DFT results

At the PBE level, rhombohedral ordered PbS0.75Se0.25 (R-3m) (-2.4% strain applied along the [0001] axis) shows a unit cell dimension a of 4.320 Å, a unit-cell parameter c of 40.98 Å, a mass per unit volume of 7.552 g/cc, a mean nearest-neighbour (NN) spacing of 3.013 Å, a minimum first-shell distance around S of 3.002 Å and a maximum first-shell S–neighbour separation r_max of 3.005 Å. According to PBEsol, trigonal ordered In0.5Al0.5N (P3m1) (-1.5% strain applied along the [0001] axis) has a unit cell dimension a of 3.329 Å, a unit-cell parameter c of 10.69 Å, a mass per unit volume of 5.498 g/cc, a mean nearest-neighbour (NN) spacing of 1.965 Å, a minimum first-shell distance around Al of 1.864 Å and a maximum first-shell Al–neighbour separation r_max of 1.989 Å. According to PBEsol, rock-salt ZrC (Fm-3m) (at 10 GPa) has a unit cell dimension a of 4.611 Å, a mass per unit volume of 6.994 g/cc, a mean nearest-neighbour (NN) spacing of 2.306 Å, a minimum first-shell distance around C of 2.306 Å, a maximum first-shell C–neighbour separation r_max of 2.306 Å and a relative volume variation of -3.842 %. As measured, ZrC (cubic, Fm-3m) at ambient pressure has a density of 6.56 g/cm³ (theoretical). As measured, ZrC (face-centred cubic, Fm-3m) at ambient pressure has a = 4.698 Å. According to PBEsol, TaNbZr2Si4 (Pmmm) (at 2.5 GPa) has a unit cell dimension a of 3.683 Å, a length of lattice vector b of 4.622 Å, a unit-cell parameter c of 7.587 Å, a mass per unit volume of 7.312 g/cc, a mean nearest-neighbour (NN) spacing of 2.619 Å and a mean Zr-site bond distance (CN = 12) of 2.894 Å. According to PBE+U, orthorhombic AuF4Ni (Cmmm) has a unit cell dimension a of 6.867 Å, a length of lattice vector b of 7.360 Å and a unit-cell parameter c of 3.281 Å. According to PBE, CrVO4 (Cmmm) (-2% uniaxial strain along [001]) has a unit cell dimension a of 6.399 Å, a length of lattice vector b of 6.472 Å, a unit-cell parameter c of 2.824 Å, a mass per unit volume of 4.740 g/cc, a mean nearest-neighbour (NN) spacing of 1.908 Å and a minimum first-shell distance around O of 1.908 Å. At the PBEsol level, monoclinic ordered SrGa1.5Al2.5 (P2) shows a unit cell dimension a of 6.212 Å, a length of lattice vector b of 6.230 Å, a unit-cell parameter c of 6.306 Å, a mass per unit volume of 4.036 g/cc, a mean nearest-neighbour (NN) spacing of 2.744 Å and an interaxial angle β in the conventional cell of 118.9 °. According to r2SCAN, HgRuP2 (R3m) (at 1.5 GPa) has a unit cell dimension a of 3.819 Å, a unit-cell parameter c of 19.36 Å, a mass per unit volume of 7.406 g/cc, a mean nearest-neighbour (NN) spacing of 2.283 Å, a minimum first-shell distance around Hg of 2.500 Å and a maximum first-shell Hg–neighbour separation r_max of 2.553 Å. At the PBE+D3(BJ) level, trigonal ordered GaSe0.25S0.75 (P3m1) (-2.4% strain applied along the [1-100] axis) shows a unit cell dimension a of 3.590 Å, a unit-cell parameter c of 15.65 Å, a mass per unit volume of 4.253 g/cc, a mean nearest-neighbour (NN) spacing of 2.370 Å, a minimum first-shell distance around Se of 2.433 Å and a maximum first-shell Se–neighbour separation r_max of 2.443 Å. According to PBE, hexagonal BrNTi2 (P-6m2) has a unit cell dimension a of 3.084 Å, a unit-cell parameter c of 6.681 Å, a mass per unit volume of 5.724 g/cc and a mean nearest-neighbour (NN) spacing of 2.326 Å. At the PBE level, Na5LiS6 (Amm2) (at 1 GPa) shows a unit cell dimension a of 5.298 Å, a length of lattice vector b of 12.94 Å, a unit-cell parameter c of 7.430 Å, a mass per unit volume of 2.048 g/cc, a mean nearest-neighbour (NN) spacing of 2.479 Å and a minimum first-shell distance around Na of 2.839 Å. According to PBEsol, rhombohedral Cd4KP3 (R-3m) ((0001) biaxial strain, ε = -1.5%) has a unit cell dimension a of 4.263 Å, a unit-cell parameter c of 35.52 Å, a mass per unit volume of 5.183 g/cc, a mean nearest-neighbour (NN) spacing of 2.655 Å, a minimum first-shell distance around Cd of 2.518 Å and a maximum first-shell Cd–neighbour separation r_max of 2.711 Å. When unstrained Cd4KP3 (R-3m) is measured, a = 4.353, c = 35.381 Å (200 K, diffraction).